{"formula": "post-perovskite calcium iridate", "xc": "r2SCAN+D4", "C33 [GPa]": 369, "C44 [GPa]": 70.1, "C66 [GPa]": 83.3}
{"formula": "C15 V2Hf", "xc": "revPBE+D3", "longitudinal wave velocity v_l [km/s]": 4.07, "S-wave velocity V_S [km/s]": 0.836, "Θ_D [K]": 114, "lab value": "Debye temperature = 187 K (Laves phase, calorimetric)"}
{"formula": "rhombohedral chromium(III) bromide", "sg": "R-3", "xc": "PBE+D3", "remark": "D3 may have made this false; the highest of several in any direction", "LO(Γ) frequency [cm⁻¹]": 302}
{"formula": "L21 AlMnCu2", "xc": "MS2", "net magnetic moment μ [μ_B/atom]": 0.92, "lab value": "saturation moment per atom = 0.9 μB"}
{"formula": "monoclinic Pr2Te4O11", "sg": "C2/c", "xc": "r2SCAN+D4", "remark": "4f levels left out", "theoretical E_g [eV]": 3.82}
{"formula": "Al2W3O12", "sg": "Pbcn", "xc": "SCAN", "lattice parameter a [Å]": 12.543, "lattice constant b [Å]": 9.037, "c [Å]": 9.131}
{"formula": "γ′-tetrairon nitride", "xc": "HSEsol", "Fe spin moment [μ_B]": 3.21, "lab value": "ordered moment = 2.98 μB (γ' antiperovskite, for Fe, corner site Fe I)"}
{"formula": "orthorhombic RbH3Se2O6", "sg": "P2_12_12_1", "xc": "GGA-PBE", "mean atomic volume [Å³/atom]": 15.3, "lab value": "volume = 13.74 Å³/atom (diffraction)"}